Volume: theory against experiment

### ReTeS (F-43m)
| source | value | notes |
|---|---|---|
| DFT (r2SCAN) | 21.69 Å³/atom | calculated |
| DFT-PBE | 21.99 Å³/atom | calculated |
| DFT-PBEsol | 21 Å³/atom | calculated |
| lab | 21.11 Å³/atom | 296 K, diffraction |
| lab | 21.19 Å³/atom | diffraction |

### Tb-AV-22 (K3TbSi3O8(OH)2)
| source | value | notes |
|---|---|---|
| DFT (r2SCAN) | 13.84 Å³/atom | calculated |
| lab | 13.91 Å³/atom | 180 K, diffraction |

### UH8C14O6 (C2/m)
| source | value | notes |
|---|---|---|
| r²SCAN+rVV10 | 11.11 Å³/atom | calculated |
| lab | 11.61 Å³/atom | 293 K, diffraction |

### C7H5ON (P-1)
| source | value | notes |
|---|---|---|
| r²SCAN+rVV10 | 10.23 Å³/atom | calculated |
| lab | 10.98 Å³/atom | 174 K, diffraction |